Simulation summary

Within LDA (VWN), TiZr4LuGe4 (space group P4/m, no. 83) is found to have an electronic density of states near the Fermi level (within about 0.2 eV) of 0.965 states/eV per atom.
Within PET-OMat-S (machine-learned potential), IrMo8 (space group I4/mmm, no. 139) (remark: without LO-TO splitting) is found to have a top zone-centre optical mode of 238 cm-1.
Within EAM (force field), Fe3Pd2Pt4Ni3 (space group P2/m) is found to have a G_Hill of 54.21 GPa, a Young's modulus (Voigt–Reuss–Hill average) of 149.2 GPa, a Poisson's ratio νH in the Hill approximation of 0.377, a polycrystalline P-wave velocity of 4.357 km s⁻¹, a polycrystalline transverse sound velocity of 1.938 km s⁻¹ and a Debye temperature from elastic constants of 278.2 K.
Within HSE06+D3, C2HgN2Se2 (space group P21/c, no. 14) (uniaxially strained by -3% along [010], zero transverse strain) is found to have a calculated minimum direct band gap of 3.358 eV, an E_strained − E_unstrained of 1.300 meV/atom and a uniaxial stress (tension positive) of -0.465 GPa.
CrMnSb2O8 (space group Cmmm) was studied in r2SCAN, where its maximum local spin moment equals 3.708 μ_B.
Ga2AgPd (space group P4/mmm, no. 123) was studied in WC, where its atomic volume equals 15 Å^3/atom.
Within HSE06, Cd5SSeTe3 (space group R3m) (+1.5% biaxial strain in the (0001) plane) is found to have a calculated VBM–CBM gap of 1.1 eV.
ordered Ga0.4Al0.6N (space group Imm2, no. 44) (+6.75% [001]/[100] shear strain) was studied in DD-RSH-CAM, where its calculated minimum direct band gap equals 4.885 eV. As measured, Ga0.4Al0.6N (alloy, P63mc) has a band gap of 5.0 eV (film, 10 K, band-edge photoluminescence peak).
Fe6GaGe (space group P-6m2) was studied in WC, where its total magnetic moment per atom equals 1.6 Bohr magnetons per atom.
Sn3GaMg4Ba2 (space group P-4m2, no. 115) (+0.5% uniaxial deformation along [001]) was studied in PET-OMat-S (machine-learned potential), where its E_strained − E_unstrained equals 0.097 meV/atom and its uniaxial stress (tension positive) equals 0.224 GPa.
Within r2SCAN, AgVO3 (space group R-3) is found to have an atomic volume of 12 Å^3/atom. Experiment gives AgVO3 (C2/c) a volume of 14.08 Å³/atom (diffraction).
InPd2Zr (space group P4/mmm, no. 123) was studied in HSE06, where its elastic modulus C13 equals 86.08 GPa, its elastic modulus C33 equals 166.6 GPa, its elastic modulus C44 equals 27.97 GPa, its Poisson's ratio νH in the Hill approximation equals 0.360, its polycrystalline P-wave velocity equals 4.228 km s⁻¹ and its polycrystalline transverse sound velocity equals 1.977 km s⁻¹.
Within PBEsol, TaTiO4 (space group Cmc21, no. 36) is found to have a total magnetic moment per atom of 0.2 Bohr magnetons per atom.
Within PBEsol+D3(BJ), Sn5In3 (space group Pmmm, no. 47) is found to have a calculated VBM–CBM gap of 0.0 eV.
Within HSE06, C14H24N2NiO15P4 (space group C2/c, no. 15) (under 0.5 GPa pressure) is found to have a total magnetic moment per atom of 0.0 Bohr magnetons per atom.
Within LAK, Sn3TiS7Se (space group R3m, no. 160) (-1% uniaxial deformation along [0001]) is found to have an average electron effective mass of 0.60 mₑ.